{"formula": "chalcopyrite ZnSnAs₂", "case": "on the r2SCAN+rVV10 structure", "xc": "G₀W₀@r2SCAN", "calculated electronic band gap [eV]": 0.70, "lab value": "band gap = 0.67 eV"}
{"formula": "CsSmCdSe₃", "sg": "Cmcm", "case": "on the r2SCAN+rVV10 structure", "xc": "G₀W₀@r2SCAN", "remark": "4f levels left out", "calculated electronic band gap [eV]": 3.63, "lab value": "band gap = 2.47 eV (single crystal, (010) face)"}
{"formula": "monoclinic WO3", "sg": "P21/c", "xc": "DFT-HSE06", "calculated electronic band gap [eV]": 2.60, "lab value": "band gap = 2.75 eV"}
{"formula": "Zn₃As₂", "sg": "P4₂/nmc", "case": "on the r2SCAN structure", "xc": "r2SCAN0", "calculated electronic band gap [eV]": 1.48, "lab value": "Zn3As2 (α): band gap = 0.93 eV (298 K)"}
{"formula": "2H-MoSe₂", "xc": "B3LYP", "remark": "it relaxed far from the starting structure", "calculated electronic band gap [eV]": 2.15, "lab value": "band gap = 1.1 eV (n-type)"}
{"formula": "BaPd(IO₃)₄", "sg": "P1", "case": "on the r2SCAN structure", "xc": "CAM-B3LYP", "calculated electronic band gap [eV]": 7.20, "lab value": "band gap = 1.97 eV (UV-vis diffuse reflectance)"}
{"formula": "CdCl₂", "sg": "R3̄m", "xc": "PBE0", "calculated electronic band gap [eV]": 5.86, "lab value": "band gap = 6.4 eV (single crystal, near-normal-incidence reflectance)"}
{"formula": "AgBiP₂Se₆", "sg": "R3̄", "case": "on the r2SCAN+rVV10 structure", "xc": "G₀W₀@HSE06", "calculated electronic band gap [eV]": 2.38, "lab value": "band gap = 1.4 eV (powder, 295 K, diffuse reflectance)"}
{"formula": "Mg₄Nb₂O₉", "sg": "P3̄c1", "xc": "revPBE", "calculated electronic band gap [eV]": 3.65}
{"formula": "monoclinic Ag₃VO₄", "case": "on the r2SCAN structure", "xc": "LC-ωPBE", "calculated electronic band gap [eV]": 7.24}
{"formula": "β-LiGaO₂", "case": "on the r2SCAN structure", "xc": "QSGW", "calculated electronic band gap [eV]": 7.78, "lab value": "band gap = 5.6 eV (powder, optical band gap)"}
{"formula": "GdVO₄", "sg": "I4₁/amd", "xc": "r2SCAN0", "calculated electronic band gap [eV]": 5.72}
{"formula": "ilmenite-type NiTiO₃", "case": "on the r2SCAN+U structure", "xc": "GLLB-SC", "calculated electronic band gap [eV]": 3.14}
{"formula": "RbSc(SeO3)2", "sg": "P63mc", "case": "on the r2SCAN structure", "xc": "GLLB-SC", "calculated electronic band gap [eV]": 7.19, "lab value": "optical gap = 4.9 eV (298 K, UV-vis diffuse reflectance)"}
{"formula": "Pb₂O₃", "sg": "P2₁/c", "xc": "r2SCANh", "calculated electronic band gap [eV]": 2.04}
{"formula": "Cs₂AgF₄", "sg": "Cmce", "xc": "r2SCANh", "calculated electronic band gap [eV]": 1.98, "lab value": "Cs2AgF4 (phase not stated): optical gap = 2.2 eV (charge-transfer absorption, optical absorption)"}